KH (Fm-3m) | rSCAN | mean electron effective mass: 0.52 m_e
SnSiO4 (I-4) | GLLB-SC | mean electron effective mass: 0.67 m_e
WZ InP | AM05 | mean electron effective mass: 0.06 m_e; vs lab value: InP (P63mc): electron mass = 0.078 m_e (nanostructure, along c, magneto-photoluminescence up to 29 T)
trigonal CaMg$_2$Bi$_2$ (P$\bar{3}$m1) | r2SCAN+D3(BJ) | mean electron effective mass: 0.30 m_e
cubic Nb$_4$Fe$_4$Sb$_3$As (P$\bar{4}$3m) | GGA-PBEsol | mean electron effective mass: 0.28 m_e
wurtzite BP (P63mc), at 2 GPa | PBE+D3 | mean electron effective mass: 0.35 m_e; vs lab value: BP (zincblende, F-43m) at ambient pressure: electron mass = 0.67 m_e (300 K)
hexagonal KZnSb (P$\bar{6}$m2) | GGA-PBEsol | mean electron effective mass: 0.05 m_e
calcite CaCO$_3$ (R$\bar{3}$c), at a pressure of 5 GPa | r²SCAN (remark: doubtful) | mean electron effective mass: 2.02 m_e
trigonal ScCuS$_2$ (P3m1) | GLLB-SC | mean electron effective mass: 0.77 m_e
Mg2SiO4 (Fd-3m), at 5 GPa | revTPSS | mean electron effective mass: 0.38 m_e
SnCdZnTe3 (P3m1) | PBEsol+D3(BJ) | mean electron effective mass: 0.42 m_e
wurtzite ZnTe, at a pressure of 1.5 GPa | LDA (remark: doubtful: the result may have an error that comes from the set-up or the analysis) | mean electron effective mass: 0.13 m_e; vs lab value: ZnTe (cubic (Td), F-43m) at ambient pressure: electron mass = 0.12 m_e (single crystal)